Simulation summary

Crystal & Space group & Functional & Volume [Å³ per atom] & expt. \\
\hline
Eu2SiO4 & P21/c & r²SCAN & 13.8 & Eu2SiO4 (Pnma): volume = 14.10 Å³/atom (diffraction) \\
monoclinic tungsten dioxydifluoride & Cc, #9 & r2SCAN+rVV10 & 14.3 & - \\
orthorhombic disodium dimolybdate & Cmce, #64 & r2SCAN+rVV10 & 13.9 & - \\
cubic Ba$_{2}$LuAsO$_{6}$ & Fm-3m, #225 & HSE & 13.4 & - \\
VO2F & Cc & LDA & 11.4 & - \\
Nb5Sb2Te2 & C2/m & r2SCAN+rVV10 & 21.6 & - \\
rhombohedral Ca$_{3}$O(OH)$_{4}$ & R-3m, #166 & r2SCAN+rVV10 & 10.9 & - \\
2H-LiNbSe2 & P63/mmc & r²SCAN & 18.3 & - \\